With r2SCAN meta-GGA, we obtain for a (100) film of CaIr2GaSi (about 8 Å thick (on the ordered crystal's own axes), with Sr for the outermost Ca) a vacuum work function of 3.79 eV.

With DFT-LDA, we obtain for a bromine atom occupying a selenium lattice site in a sheet of ordered W₀.₅Mo₀.₅S₁.₅Se₀.₅ (1 in 6) (remark: doubtful) a vacuum work function of 4.09 eV.

Experiment gives Sr (Fm-3m) a work function of 2.59 eV (experimental value quoted from Michaelson's 1977 compilation). With DFT (PBEsol), we obtain for the body-centered cubic strontium(111) surface (10.8 Å film) a vacuum work function of 2.42 eV.

With r2SCAN meta-GGA, we obtain for the AuIn(001) surface in Cmcm, #63 (8.5 Å film) a vacuum work function of 4.40 eV.